Compound  Space group  Case  observed  Theory  Remark  Result
orthorhombic bismuth sulfide  -  spin-restricted  Bi2S3 (Pnma): smallest direct gap 1.7 eV (electrodeposited film)  r2SCAN+rVV10  -  calculated direct band gap 1.64 eV
forsterite (Mg2SiO4)  Pnma  -  bulk modulus 129 GPa (olivine, adiabatic)  r²SCAN  -  bulk modulus K 132 GPa
Nb5Ga3  I4/mcm  (210) surface  -  GGA-PBEsol  -  electron work function 4.28 eV
Al₅As₃Se₃  Pmm2, #25  gap: HSE06, wavelength: 589, thickness: 500  -  r2SCAN+rVV10  -  calculated Kane energy EP of the lowest direct interband transition 0.02 eV
InNbO4  P2/c  -  -  an optimally tuned hybrid (PBE-based, with a spin-orbit correction)  -  calculated band gap indirectness (E_dir − Eg) from the optimally tuned hybrid 0.11 eV
(2 2 1̄)-oriented Mg₃Te₂S surface  Cc, #9  -  -  r2SCAN+rVV10  -  γ_surf 0.64 J/m²
Bi2TeS2  R3m  -  -  strained cells' levels (r2SCAN, without spin-orbit coupling)  -  CBM deformation potential E_def 4.2 eV
(2 0 1)-oriented SrPtSi surface  P2₁3, #198  -  -  r2SCAN+rVV10  -  electron work function 3.53 eV
K3AsSe3  P213  (210) surface  -  r2SCAN+rVV10  -  γ_surf 0.34 J/m²
Zr₂AsSe  R3m, #160  -  -  r²SCAN  -  enthalpy of formation -1.33 eV per atom
BaLa₂O₄  Pnma, #62  -  -  HSE  -  enthalpy of formation -3.25 eV per atom
CaZrGeO₅  P1̄, #2  -  -  r²SCAN  -  calculated E_gap 4.47 eV
Ba₂InNbO₆ (barium indium niobate)  Fm3̄m, #225  -  -  DD-r2SCANH with spin-orbit coupling  -  calculated E_gap 5.95 eV
LaOBr (lanthanum oxybromide)  P4/nmm, #129  -  volume 21.31 Å³/atom (diffraction)  rev-vdW-DF2  -  mean atomic volume 21.2 Å³ per atom
ordered Mg₀.₅Hg₀.₅Se₀.₅S₀.₅  P3m1, #156  -  -  r2SCAN+rVV10  -  κL along the highest-κ direction at 300 K (r2SCAN, BTE) 2.36 W/m-K
PtTeO₄  C2/c, #15  -  -  r²SCAN  -  magnetic moment per atom 0.00 μ_B/atom
L12 TaRh₃  -  -  volume 14.38 Å³/atom (diffraction)  revTPSS  -  mean atomic volume 14.2 Å³ per atom
YBiO3  R3c  -  -  r²SCAN  -  a-axis lattice thermal conductivity at 300 K (r2SCAN, phonon BTE) 3.36 W/m-K; component of the lattice thermal conductivity tensor along b at 300 K (DFT-r2SCAN, BTE) 3.36 W/m-K; κL along c at 300 K (r2SCAN-BTE) 3.45 W/m-K; phonon MFP at 50% of cumulative κL at 300 K from the Boltzmann transport equation with r2SCAN 35.2 nm; κL (avg., isotopically pure, 300 K, r2SCAN-BTE) 3.39 W/m-K; Γ_4ph/Γ_total of heat-carrying phonons at 300 K (r2SCAN, BTE) 13.0 %
Mg₁₄AgIn  P3m1, #156  -  -  r²SCAN  -  enthalpy of formation -0.05 eV per atom
Ta3C2  Immm  -  -  r²SCAN  -  enthalpy of formation -0.66 eV per atom
Ba₂HfS₄  I4/mmm, #139  -  -  HSE06 with spin-orbit coupling where it matters, averaged at 300 K, over all directions  -  HSE06 mean hole effective mass mh* 0.98 m_e
BiFe(BO₃)₂  R3̄, #148  -  -  r2SCAN+U  without scattering by spins  BTE-calculated LTC along the a axis at 300 K using r2SCAN+U 5.13 W/m-K; r2SCAN+U phonon thermal conductivity in the b direction at 300 K from the Boltzmann transport equation 5.13 W/m-K; r²SCAN+U Boltzmann transport lattice thermal conductivity κ_lat along [001] at 300 K 4.37 W/m-K; lattice thermal conductivity along the most conductive direction at 300 K (BTE, r2SCAN+U) 5.13 W/m-K; directionally averaged isotopically pure lattice thermal conductivity κ_lat at 300 K from the Boltzmann transport equation with r²SCAN+U 4.94 W/m-K
Cu₂CdSnTeS₃  Cm, #8  -  -  HSE  -  calculated E_gap 0.95 eV
stannite Cu2ZnSiS4  I-42m  -  -  r²SCAN  -  enthalpy of formation -0.68 eV per atom
RuBe₄  Cmcm, #63  -  -  GGA-PBEsol  -  mean atomic volume 9.0 Å³ per atom
(0 2 1̄)-oriented Ni₇PdSi₈ surface  P1̄, #2  spin-restricted  -  r²SCAN  -  electron work function 4.93 eV
Ti₂Sn₃O₁₀  Cmm2, #35  -  -  r2SCAN+rVV10  -  electron DOS mass 1.67 m_e; DOS effective mass md* for holes 2.01 m_e; minimum energy separation to the next conduction band for states near the CBM 0.23 eV; minimum directional electron effective mass 1.63 m_e; m*e along the heaviest axis 3.45 m_e; magnitude of the exchange splitting of the conduction band edge 0.00 eV
CdNi₂TeO₆  R3, #146  gap: HSE06, wavelength: 589, thickness: 500  -  r2SCAN+U with independent particles and HSE06's gap  -  polarization anisotropy of the absorption onset 0.18 eV; linear absorption coefficient at a wavelength of 589 nm 0.00 per μm; photovoltaic efficiency limit for an absorber thickness of 500 nm 1.7 %; IPA optical dielectric constant 4.16; Vd 24.2
GaAl3N4  Cm  -  -  DD-r2SCANH with spin-orbit coupling  -  energy by which the lowest direct gap exceeds the band gap with the DD-r2SCANH functional 0.00 eV
Ca3MnO4  C2/m  -  -  HSE06 with independent particles  -  Abbe number from the HSE06 band structure 41.1; electronic dielectric constant ε∞ (HSE06, IPA) 3.39; HSE06 absorption coefficient at 193 nm 24.77 per μm
tetragonal perovskite strontium stannate  -  -  -  HSE  -  magnetic moment per atom 0.00 μ_B/atom
YMg2Pd5  I4/mmm  (001) surface  -  r²SCAN  -  γ_surf 1.54 J/m²